Simulation summary

crystal & space group & case & functional & remark & VBM depth below vacuum [eV] & measured \\
\hline
tetragonal InScN2(110) slab & P4/mmm, tetragonal & d_slab = 11.4 Å & HSEsol & - & 4.3 & - \\
3R-molybdenum disulfide & - & freestanding sheet, 4-layer & PBE+D3(BJ) & doubtful & 5.1 & MoS2 (2H monolayer, P63/mmc): ionisation energy 6.02 eV (monolayer, UPS) \\
trigonal SnSSe & P3m1, trigonal & freestanding sheet, 4-layer & RPBE+D3 & doubtful & 6.0 & - \\
hexagonal cadmium selenide(10-10) slab & - & d_slab = 3.8 Å & PBEsol & - & 5.7 & CdSe (P63mc): ionisation energy 6.62 eV (photoemission) \\
tetragonal In3As2Sb(100) slab & I-4m2, tetragonal & d_slab = 6.6 Å & PBEsol & - & 4.7 & - \\
rhombohedral LuRbOS(11-20) slab & R3m, rhombohedral & d_slab = 5.5 Å & PBE & - & 4.2 & - \\
Hf3Se5Te & - & freestanding sheet & PBE & - & 5.1 & - \\
trigonal AlIn2NP2(11-20) slab & P3m1, trigonal & d_slab = 3.8 Å & r2SCAN & - & 5.8 & - \\